DFT results

Task: estimate the SevenNet-0 (machine-learned potential) result for a (100)-oriented surface of Sc₂AlSi₂ [P4/mbm] (slab thickness = 16.4 Å).
Answer: γ_surf 1.35 J m⁻²

Q: What does PBEsol give for Hf_Ti in Ti₂Ni₃Si₄ [P3̄m1] (1-in-8 replacement)?
A: The mean density of states in a window of roughly ±0.4 eV centred on E_F is 0.431 states/eV per atom.

Task: estimate the PBEsol result for CrPtPd₆ [P4/mmm].
Answer: mean density of states in a window of roughly ±0.4 eV centred on E_F 1.357 states/eV per atom, spin polarization near E_F 30.01 % and largest atomic spin magnetic moment 2.674 μB

Task: estimate the HSEsol result for Al_Ga in PtPdAgGa [P4mm] (1-in-8 replacement).
Answer: mean density of states in a window of roughly ±0.4 eV centred on E_F 0.199 states/eV per atom

Task: estimate the HSE06+D3 result for a two-dimensional (2D) nanosheet of PoHgSe₂ [C2/m] (2-layer).
Answer: EA 3.95 eV

Q: What does optB88-vdW give for a two-dimensional (2D) nanosheet of VMoNbS₆ [Cm] (2-layer)?
A: The mean density of states in a window of roughly ±0.2 eV centred on E_F is 0.400 states/eV per atom.

Q: What does PBEsol give for Sc₈PdCu₂ [C2/m]?
A: The lowest optical phonon frequency at Γ (imaginary shown as negative) is 58.18 cm-1.

Task: estimate the r2SCAN+rVV10 result for Ta_Ti (site 3 of 3) in PbTi₃O₇ [P2₁/m] (1-in-12 replacement).
Answer: substitution energy E_sub 1.28 eV

Q: What does HSE06 give for BaPb₂Br₃I₃ [P6̄]?
A: The formation energy from the elements is -1.34 eV per atom.

Q: What does PBEsol give for Hf₂Ti₃Rh [R3̄m]?
A: The mean density of states in a window of roughly ±0.4 eV centred on E_F is 1.216 states/eV per atom.

Task: estimate the PBEsol result for a (112̄0)-oriented surface of Co₃PdNi₂ [P3m1] (slab thickness = 7.6 Å).
Answer: E_vac − E_F 4.57 eV

Q: What does AM05 give for Nb₃Mo₉Al₄ [P4̄m2]?
A: The mean density of states in a window of roughly ±0.4 eV centred on E_F is 0.564 states/eV per atom.

Task: estimate the HSE06 result for a (101̄0)-oriented surface of ScS [P6₃/mmc] (slab thickness = 6.1 Å).
Answer: computed band gap E_g 0.00 eV
In experiments on bulk ScS (Fm-3m), the band gap is 0 eV (a metal, no gap).

Task: estimate the HSE12s result for a (100)-oriented surface of BaCa [P4/nmm] (slab thickness = 11.7 Å).
Answer: mean density of states in a window of roughly ±0.2 eV centred on E_F 1.127 states/eV per atom

Q: What does PET-OMat-S (machine-learned potential) give for the (110) surface of CoAgAl2 [Fm-3m] (4.2 Å film)?
A: The γ_surf is 0.98 J m⁻².

Task: estimate the SG4 result for a (010)-oriented surface of Sr₂ZrSnO₆ [P2₁/c] (slab thickness = 11.5 Å).
Answer: computed band gap E_g 2.79 eV